Compound, Space group, Case, Theory, Remark, Computed Eg [eV], measured
B2 VFe, -, biaxially strained by -1.5% in the (001) plane, DFT-r2SCAN, doubtful, 0.00, -
Rb2NiF6, Fm-3m, -, PW91, -, 1.62, -
Ni2In-type CaH2, P63/mmc, -, HSE06@PBE, -, 1.72, -
LaSbSc₂O₆, R32, under 16 GPa, DFT-r2SCAN, -, 1.23, -
berlinite (AlPO4), P3221, -3% uniaxial strain along [11-20], DFT-PBE, -, 5.86, unstrained AlPO4 (phase not stated): optical gap 8.1 eV
Ga4AlAs5, I-4, -2.4% biaxial strain in the (001) plane, DFT-HSE06, -, 1.70, "Al0.2Ga0.8As (alloy, F-43m): band gap 1.7 eV (film, host layers of quantum well solar cell)"
LaLuAl2O6, I-42m, +1.5% biaxial strain in the (001) plane, HSE06@PBE, -, 5.76, -
cubic K2SiF6, Fm-3m, -1.6% uniaxial strain along [001], HSE06@PBE, -, 9.46, "unstrained K2SiF6 (Fm-3m): optical gap 9.6 eV (powder, 7.3 K, exciton peak in synchrotron VUV luminescence excitation spectrum)"
Mn5Si3, P63/mcm, "+2% uniaxial strain along [11-20], other dimensions held", DFT (LDA), -, 0.00, "unstrained Mn5Si3 (P63/mcm): band gap 0 eV (metallic, no gap)"
ordered Sn₀.₇₅Ge₀.₂₅Te, R3m, biaxially strained by +1.2% in the (101̄0) plane, DFT-PBE, doubtful: the gap is so narrow that the bands may be crossed or inverted, 0.04, -
Ba₂BiTaO₆, Fm3̄m, -, HSE06@PBE, -, 3.75, "Ba2BiTaO6 (R-3): band gap 3.2 eV (film, 40 nm, optical absorption)"
HfTi3NbN5, R3m, -0.5% biaxial strain in the (0001) plane, DFT (LDA), -, 0.00, -
CoCdB₂, Amm2, under 2.5 GPa, DFT (LDA), -, 0.00, -
In₂AlN₂P, Pm, -, DFT-r2SCAN, -, 0.00, -
ordered Hf₀.₅Zr₀.₅O₂, P4̄m2, +1% strain applied along the [001] axis, GW (G0W0 from LDA), -, 6.08, -
cubic perovskite strontium titanium oxide, -, -, DFT-HSE06, -, 3.35, band gap 3.26 eV (perovskite)